compound & symmetry & case & method & remark & result & experiment \\
\hline
Ca2RhAlO6 & C2/m & - & HSEsol & - & net magnetization 0.20 Bohr magnetons per atom & - \\
V3Co & Pm-3n & +2% biaxial strain in the (110) plane & MEAM (force field) & - & energy difference ΔE with respect to the unstrained lattice 8.723 meV atom⁻¹; average in-plane stress (tensile positive) 5.368 GPa & - \\
cubic double perovskite Ba2FeMoO6 & - & -2.4% biaxial strain in the (110) plane, other dimensions held & r2SCAN & - & D(E) averaged from about 0.2 eV below to about 0.2 eV above EF 0.166 states/eV per atom; spin polarisation in the vicinity of the Fermi level -100 %; maximum spin magnetic moment on a single atom 3.884 μB; average in-plane stress (tensile positive) -10.38 GPa & unstrained Ba2FeMoO6 (Fm-3m): ordered moment = 4.1 μB (for Fe, 10 K, neutron powder diffraction) \\
Ti5Ta & P-62m, no. 189 & - & HSE12s & without LO-TO splitting & highest optical phonon frequency at Γ 302 1/cm & - \\
Nb3Mn5Co3Zn & P3m1, no. 156 & +0.75% uniaxial strain along [0001] & PBEsol & - & D(E) averaged from about 0.4 eV below to about 0.4 eV above EF 1.174 states/eV per atom; spin polarisation in the vicinity of the Fermi level -3.55 %; maximum spin magnetic moment on a single atom 0.703 μB; energy difference ΔE with respect to the unstrained lattice 0.563 meV atom⁻¹; axial stress under uniaxial loading (tensile positive) 2.104 GPa & - \\
MoWCoNi2Si4 & C2 & at 8 GPa & HSE06 & - & D(E) averaged from about 0.4 eV below to about 0.4 eV above EF 0.279 states/eV per atom & - \\
Au12Zn3Cu & Im-3m, no. 229 & +2.4% biaxial strain in the (001) plane & r2SCAN & doubtful: the k-mesh, or the interpolation on it, may be too coarse & D(E) averaged from about 0.4 eV below to about 0.4 eV above EF 0.307 states/eV per atom & - \\
IFCl2 & P-1, no. 2 & - & rVV10 & - & shear modulus (VRH average) 6.23 GPa; aggregate Young's modulus Y (VRH) 16.21 GPa; Poisson's ratio νH in the Hill approximation 0.300 & - \\
RuAg2Cu3 & P3m1 & - & PBEsol & doubtful & spin polarisation in the vicinity of the Fermi level 1.06 % & - \\
4H-Ag & - & +1.5% shear strain between [1-100] and [11-20] & LDA & - & calculated E_gap 0.00 eV & unstrained Ag (Fm-3m): band gap = 0 eV (a metal, no gap) \\
Cr3Co & Pm-3n, no. 223 & - & HSE06 & - & net magnetization 0.74 Bohr magnetons per atom & - \\
KUO3 & Pm-3m, no. 221 & - & TM & - & E_form -2.99 eV atom⁻¹ & formation enthalpy = -1522.9 kJ/mol (powder, 298.15 K, solution calorimetry) \\
Si2H2Cl4 & P21/c, no. 14 & at 1 GPa & SevenNet-0+D3(BJ) (machine-learned potential) & - & volume per atom 20.5 Å³ per atom & - \\
MnFe3B4 & C2/m, no. 12 & - & MACE-MPA-0 (machine-learned potential) & - & incompressibility 218 GPa & - \\
L12 TiIr3 & - & at 2 GPa & SCAN & - & volume per atom 13.7 Å³ per atom & TiIr3 (Pm-3m) at ambient pressure: volume = 14.36 Å³/atom (diffraction) \\
Mg4Sn3 & Immm, no. 71 & +3.6% shear strain between [100] and [010] & r2SCAN & - & D(E) averaged from about 0.2 eV below to about 0.2 eV above EF 0.371 states/eV per atom; energy difference ΔE with respect to the unstrained lattice 1.244 meV atom⁻¹; stress in shear 0.447 GPa & - \\
C6H18B3Cl6N3Pb3 & R3c, no. 161 & - & HSE06+D3(BJ) & - & E_form -0.41 eV atom⁻¹ & - \\
TaRh3B & Pm-3m, no. 221 & on the lattice of HfRh3B & PET-MAD-S 1.6 (machine-learned potential) & - & shear modulus (VRH average) 82.63 GPa; aggregate Young's modulus Y (VRH) 218.4 GPa; elastic constant C11 406.9 GPa; elastic constant C12 102.3 GPa; elastic constant C44 53.49 GPa; Poisson's ratio νH in the Hill approximation 0.321 & - \\
COSe & R3m & +3% biaxial strain in the (10-10) plane & rVV10 & - & energy difference ΔE with respect to the unstrained lattice 2.736 meV atom⁻¹; average in-plane stress (tensile positive) 0.579 GPa & - \\
Sr2FeAsO6 & I4/m, no. 87 & spins ferromagnetic & PBEsol & - & volume per atom 11.4 Å³ per atom & - \\
Mn4PtPd2Ni3 & P4mm, no. 99 & - & MACE-MPA-0 (machine-learned potential) & - & E_form -0.11 eV atom⁻¹ & - \\
HfS3 & P21/m, no. 11 & - & rev-vdW-DF2 & - & volume per atom 20.2 Å³ per atom & - \\
RbKMoCl4Br2 & C2 & +2.4% uniaxial strain along [001] & r2SCAN & - & lattice parameter a 10.09 Å; lattice parameter b 9.853 Å; c 7.296 Å; calculated density 3.232 g/cm3; mean nearest-neighbour distance 2.672 Å; shortest bond length from Rb to its first coordination sphere 3.515 Å & - \\
orthorhombic InVO4 & - & at 10 GPa & PBEsol & - & calculated direct gap Eg,dir 2.903 eV & - \\
ZrHfSnSe6 & P3m1, no. 156 & - & PBEsol0 & - & calculated direct gap Eg,dir 2.347 eV & - \\
C6H8O4 & P1, no. 1 & at 1 GPa & r²SCAN+D3(BJ) & doubtful & effective mass of electrons 2.38 m0 & - \\
Sc2Ti2BiSb & I4mm, no. 107 & - & r2SCAN & - & calculated density 6.622 g/cm3; mean nearest-neighbour distance 2.915 Å; lattice parameter a 4.079 Å; c 15.57 Å; mean Sc-site bond distance (CN = 5) 2.957 Å & - \\
Zr4FeN2 & Cmcm, no. 63 & spins alternating (001) planes & HSE06 & doubtful & maximum spin magnetic moment on a single atom 2.430 μB & - \\
La2GaAl2Sn & Imm2, no. 44 & - & PBEsol & - & volume per atom 24.8 Å³ per atom & - \\
MgZn4S4Te & Imm2 & - & LDA & - & harmonic average of the effective mass of holes over crystal directions 0.526 m0 & - \\
C26H18N4Ni & Cmc21, no. 36 & at 1 GPa & r²SCAN+rVV10 & - & calculated density 1.767 g/cm3; mean nearest-neighbour distance 1.170 Å; shortest bond length from N to its first coordination sphere 1.322 Å; longest N–neighbour distance in the first coordination sphere 1.397 Å & - \\
Ta2Mn3Al & Cmmm, no. 65 & - & r2SCAN & - & net magnetization 0.32 Bohr magnetons per atom & - \\